Computed values

RuCo2Ni2 (C2/m) by r2SCAN → volume 11.4 Å³/atom
CaBeSe2 (Cm) by mBEEF (remark: doubtful) → electron effective mass 0.68 m_e
LiBSe2 (I-42d), at 1.5 gigapascals by LDA → volume 16.9 Å³/atom
strontium aluminum tantalate (P4/mmm) by PBEsol → formation energy -3.15 eV/atom
Ti2PtS2Se4 (P3m1) by LDA → density of states within about 0.2 eV of the Fermi level 0.295 states/eV per atom
Al5N3As2 (R3m) by PET-OMat-S (machine-learned potential) → volume 14.4 Å³/atom
KRhTe2 (P-3m1) by SCAN+rVV10 → volume 27.5 Å³/atom
PdNi2Sn4 (R-3m) by HSE06 → formation energy -0.35 eV/atom
B3 beryllium selenide, at 5 gigapascals by r2SCAN+D4 → static dielectric constant 7.2
In2Ga2PAs3 (P3m1), under uniaxial strain of +3.6% in the [0001] direction by r2SCAN → mean transverse strain -0.620 %
W2Mo4CoRu3 (Amm2) by SevenNet-l3i5 (machine-learned potential) → shear modulus (Hill average) 75.35 GPa, Young's modulus (Hill average) 207.6 GPa, highest zone-centre vibration of the computed cell 216.4 cm⁻¹, Poisson's ratio (Hill average) 0.378, longitudinal speed of sound in a polycrystal 5.556 km/s, transverse speed of sound in a polycrystal 2.463 km/s
TlHSe (I4mm) by LDA → calculated band gap 0.62 eV
zinc-blende BP (F-43m) by SOGGA → volume 11.5 Å³/atom [measured: volume 11.68 Å³/atom (diffraction)]
CaLi2 (Fd-3m) by HSE12s → calculated band gap 0.00 eV
VZr2Se3S3 (P1) by rVV10 → bulk modulus 37 GPa
Cu2In2SeSTe2 (C2) by HISS → electron effective mass 0.13 m_e
Hg4Br5ClI2 (Fmm2) by r2SCAN+D3(BJ) → calculated band gap 1.31 eV
Sr2Lu2Cu2Se3S3 (Cm) by HSE06 → volume 22.6 Å³/atom
Rh4Zn3Al (I4/mmm) by optPBE-vdW → calculated band gap 0.00 eV
Zr2N2Se (P63/mmc), +0.5% biaxial strain in the (0001) plane by PET-OMAD-S+D3(BJ) (machine-learned potential) → lowest optical phonon at the zone centre (negative if imaginary) 77.78 cm⁻¹
AuVS2 (R-3m) by HSE06 (remark: without LO-TO splitting) → highest zone-center phonon 504 cm-1
Ga2Al3P3Bi2 (Imm2) by mBEEF → volume 24.4 Å³/atom
Nb5Co (P4/mmm) by r2SCAN → calculated band gap 0.00 eV
GaAlB2P4 (Amm2), (001) in-plane biaxial strain of -1% by HSE06 → volume 15.5 Å³/atom
CrPdFe2Ni2 (Imm2) by PET-OMat-S (machine-learned potential) (remark: not the ground state) → bulk modulus 138 GPa
YGa (Cmcm) by PBEsol (remark: without LO-TO splitting) → highest zone-center phonon 204 cm-1
Ag2Pd2AuSn (P1) by PBEsol → calculated band gap 0.00 eV
δ-Sb2Te, (0001) in-plane biaxial strain of +2% by r2SCAN+D3(BJ) → lattice constant a 4.393 Å, lattice constant c 17.32 Å, density 6.385 g/cm³, mean distance to the nearest neighbour 3.003 Å, shortest distance from Te to its first shell of neighbours 3.024 Å, longest distance from Te to its first shell of neighbours 3.182 Å [measured: unstrained Sb2Te (P-3m1): a = 4.272, c = 17.633 Å]
CuPO2 (I-42d) by r2SCAN → lowest optical phonon at the zone centre (negative if imaginary) -664.0 cm⁻¹
PtPd2Mg (P4/mmm) by r2SCAN → density 11.80 g/cm³, mean distance to the nearest neighbour 2.775 Å, lattice constant a 3.949 Å, lattice constant c 3.898 Å, mean distance from the Mg site to its 12 nearest neighbours 2.781 Å
RbNa2OCl (P4/mbm) by LDA (VWN) → electron effective mass 0.35 m_e
Ba2SrCa (F-43m) by MACE-MPA-0 (machine-learned potential) → shear modulus (Hill average) 4.63 GPa, Young's modulus (Hill average) 12.12 GPa, elastic constant C11 12.22 GPa, elastic constant C12 9.75 GPa, elastic constant C44 10.26 GPa, Poisson's ratio (Hill average) 0.309